Simulation summary

LaNi<sub>4</sub>Si in Cmmm, orthorhombic was studied in RPA@r2SCAN (remark: doubtful: it includes the strain energy of another functional's geometry), where its energy of formation equals -0.44 eV per atom.
η-AuSn<sub>4</sub> in Ccce, orthorhombic (initial space group Ccce) was studied in TM, where its volume equals 24.5 Å³ per atom. Experimentally, AuSn4 (Aea2) has a volume of 24.84 Å³/atom (diffraction).
Within MACE-MPA-0 (machine-learned potential), Na<sub>2</sub>AlNiO<sub>4</sub> in P2/m, monoclinic (remark: not the ground state) is found to have an elastic Debye temperature of 616.3 K.
Within HSE12, Cu<sub>2</sub>Cr<sub>3</sub>NbS<sub>8</sub> in R-3m, rhombohedral is found to have a net moment of 0.64 μB per atom.
UPdSb2 in P4/nmm was studied in HSE06, where its calculated band gap equals 0.00 eV.
Within r2SCAN, MnFe<sub>3</sub>Co<sub>3</sub> in Fmm2, orthorhombic (+1.2% [010] uniaxial strain) is found to have a net moment of 2.46 μB per atom.
TiCuGa<sub>2</sub> in Cmcm, orthorhombic was studied in r2SCAN, where its energy of formation equals -0.30 eV per atom.
Within PBEsol, Cd<sub>4</sub>ScAlO<sub>7</sub> in P6<sub>3</sub>/mmc, hexagonal is found to have a hole mass (harmonic mean over directions) of 4.178 m_e.